Computed values

Crystal & Space group & System & Theory & Remark & Result & measured \\
\hline
MgTiIrGa & F-43m & - & r2SCAN & without LO-TO splitting & top zone-centre optical mode 341 cm⁻¹ & - \\
ZnHfO$_3$ & R3c, #161 & ε_[1$\bar{1}$00] = +1.5%, uniaxial & PBEsol & - & computed electronic band gap 3.47 eV & - \\
BaRh$_2$GeP & I4mm, #107 & - & PBEsol & - & electronic density of states near the Fermi level (within about 0.2 eV) 0.415 states/eV per atom; Voigt–Reuss–Hill shear modulus 48.91 GPa; Young's modulus (Voigt–Reuss–Hill average) 123.2 GPa; elastic stiffness coefficient c$_{11}$ 178.9 GPa; elastic stiffness coefficient c$_{12}$ 76.34 GPa; elastic stiffness coefficient c$_{13}$ 52.86 GPa & - \\
Ta$_2$W$_4$Ti & R$\bar{3}$m, #166 & - & EAM (force field) & - & elastic stiffness coefficient c$_{44}$ 92.77 GPa; ν$_{VRH}$ 0.301; longitudinal wave velocity of the polycrystalline aggregate 4.703 km s⁻¹; transverse elastic wave velocity in the polycrystal 2.511 km s⁻¹; Debye temperature from elastic constants 326.9 K & - \\
cubic SrCl$_2$ & - & -2.4% biaxial strain parallel to (111) & LDA+SOC & - & computed electronic band gap 4.92 eV & unstrained SrCl2 (Fm-3m): band gap 7.5 eV (Cl K and L2) \\
PtNiCuAl$_3$ & P4mm, #99 & - & r2SCAN & without LO-TO splitting & top zone-centre optical mode 372 cm⁻¹ & - \\
LiHSe & Cc, #9 & - & AFQMC & - & atomisation energy per atom 2.963 eV/atom & - \\
Hf$_2$Ti$_3$VIn$_2$C$_2$ & Fmmm, #69 & - & vdW-DF2 & - & mean atomic volume 16.9 A^3/atom & - \\